First-principles data

| compound | symmetry | system | theory | remark | result | experiment |
|---|---|---|---|---|---|---|
| CrHf$_{4}$C$_{2}$N$_{3}$ | I4mm | on the lattice of Ti4CrC2N3 | PBEsol | - | DOS near E$_{F}$ (about ±0.2 eV) 0.378 states/eV per atom; spin polarization near the Fermi level 13.20 %; max. atomic spin moment m$_{s}$ 0.802 μ_B | - |
| WTe$_{3}$ | Cmcm | - | BEEF-vdW | - | DOS near E$_{F}$ (about ±0.2 eV) 0.405 states/eV per atom | - |
| Cs2KCrBrCl5 | I4mm | - | LAK | - | total magnetic moment per atom 0.30 Bohr magnetons per atom | - |
| La$_{2}$CuO$_{4}$ (lanthanum cuprate) | Cmce | - | WC | - | DOS near E$_{F}$ (about ±0.4 eV) 0.166 states/eV per atom | - |
| Al$_{4}$InN$_{2}$As$_{3}$ | I-4m2 | - | PET-MAD-S 1.6 (machine-learned potential) | - | cell volume per atom 17.8 Å³ per atom | - |
| Zr$_{2}$Hf$_{2}$C$_{3}$O | R-3m | at 15 GPa | HISS+SOC | - | DOS near E$_{F}$ (about ±0.2 eV) 0.211 states/eV per atom | - |
| NiAs-type SnIr | - | - | MACE-MPA-0 (machine-learned potential) | - | cell volume per atom 20.0 Å³ per atom | volume = 19.05 Å³/atom (diffraction) |
| GaIn$_{4}$BN$_{6}$ | P3 | - | GFN1-xTB (tight binding) | - | cell volume per atom 14.2 Å³ per atom | - |
| Ag$_{6}$Au$_{2}$As | Immm | on the lattice of Au2Ag6Sb | WC | - | theoretical E$_{g}$ 0.00 eV | - |
| K$_{2}$GeCl$_{6}$ | I4/m | - | r2SCAN | - | lattice constant a 6.875 Å; c-axis length 9.879 Å; mass density 2.586 g/cm^3; average nearest-neighbor distance 2.533 Å | - |
| Fe3Sn | P63/mmc | -0.5% biaxial strain in the (10-10) plane | PET-OMat-S (machine-learned potential) | - | cell volume per atom 13.8 Å³ per atom | unstrained Fe3Sn (P63/mmc): volume = 13.98 Å³/atom (diffraction) |
| PtCo$_{2}$SiGe | Amm2 | at 4 GPa | PBEsol | - | theoretical E$_{g}$ 0.00 eV | - |
| BeCo2Si | P4/mmm | - | PBEsol | - | single-crystal elastic constant C13 157.4 GPa; single-crystal elastic constant C33 398.3 GPa; single-crystal elastic constant C44 156.3 GPa; Poisson's ratio ν$_{H}$ in the Hill approximation 0.269; polycrystalline longitudinal sound velocity 7.704 km/s; aggregate shear-wave velocity V$_{S}$ 4.333 km/s | - |
| Ir5Ge2Si3 | P2/m | at 4.5 GPa | r2SCAN | - | lattice constant a 6.535 Å; b-axis length 2.851 Å; c-axis length 7.388 Å; mass density 14.48 g/cm^3; average nearest-neighbor distance 2.527 Å; average of the 12 shortest interatomic distances from the Ir site 2.707 Å | - |
| Fe$_{4}$Pd$_{3}$Pt | I4/mmm | - | PET-OMat-S (machine-learned potential) | - | E$_{form}$ -0.10 eV per atom | - |
| Pb$_{6}$SiO$_{8}$ | F-43m | on the lattice of Sn6SiO8 | HSE06 | - | theoretical minimum direct band gap 3.184 eV | - |
| C$_{8}$H$_{5}$NiS$_{5}$ | P2$_{1}$ | - | PBEsol+SOC | - | total magnetic moment per atom 0.05 Bohr magnetons per atom | - |
| Ca2FeCuO4 | C2/m | at 4.5 GPa | CHGNet 0.3.0 (machine-learned potential) | - | cell volume per atom 12.5 Å³ per atom | - |
| SnCdPb$_{6}$Se$_{8}$ | P2/m | on the lattice of Pb6CdSnS8 | GAM | - | theoretical E$_{g}$ 0.00 eV | - |
| BaKP | F-43m | - | SCAN+rVV10 | - | cell volume per atom 36.5 Å³ per atom | - |
| MgAg$_{2}$I$_{4}$ | Cmmm | - | r2SCAN0 | - | theoretical E$_{g}$ 2.64 eV | - |
| Ti$_{2}$TaSe$_{4}$Te$_{2}$ | P3m1 | +2% biaxial strain in the (0001) plane | rev-vdW-DF2 | doubtful: the average over energy may be far from the value at the Fermi level itself, and can even change the other way | DOS near E$_{F}$ (about ±0.2 eV) 0.861 states/eV per atom | - |
| TlAuI$_{4}$ | C2/m | - | rev-vdW-DF2 | doubtful: the gap is so narrow that the bands may be inverted | orientationally averaged effective hole mass (harmonic average) 0.522 mₑ | - |
| Ca$_{3}$SiO | Imma | -1% uniaxial strain along [010] | SOGGA | - | E(ε) − E(0) 0.874 meV/atom; σ$_{uniaxial}$ (tensile > 0) -1.288 GPa | - |